Computed values

| crystal | space group | system | experiment | functional | calculated Eg (direct) [eV] |
|---|---|---|---|---|---|
| B20 RuGe | P213 | - | band gap 0.15 eV (B20 cubic, ceramic, electrical resistivity) | r2SCAN | 0.304 |
| Sr₂ZrTiO₆ | No. 124 | +3% isotropic strain within the (001) plane | - | HSE06 | 3.952 |
| cubic diamond (C) | - | - | smallest direct gap 7.3 eV (diamond, 298 K) | GW (G0W0@PBE) | 7.330 |
| ZrO2 | Pa-3 | at 8 GPa | ZrO2 (monoclinic, P21/c) at ambient pressure: smallest direct gap 5.3 eV (electron energy loss spectroscopy) | HSE06@PBE | 6.096 |
| cubic double perovskite Sr₂MgMoO₆ | - | - | Sr2MgMoO6 (I4/m): band gap 2.7 eV (powder, diffuse reflectance) | HSEsol | 3.356 |
| Pb3SO6 | Cmcm | - | - | LAK | 2.990 |
| Ga3PAs2 | P3m1 | +1.5% biaxial strain in the (0001) plane | - | r2SCAN+D3(BJ) | 0.835 |
| Y₂AlN₃ | No. 12 | - | - | HSEsol | 1.548 |